DFT results

Calculations on lanthanum copper aluminum oxide (La$_{4}$CuAlO$_{8}$) (space group No. 12) with r2SCANh yield a calculated smallest direct gap of 1.244 eV.
Calculations on tetragonal HfO$_{2}$ ((001) biaxial strain, ε = -0.75%) with GW (G₀W₀@LDA) yield a calculated smallest direct gap of 6.546 eV. Measurements on unstrained HfO2 (monoclinic, P21/c) find a smallest direct gap of 5.61 eV (powder, 300 K, diffuse reflectance).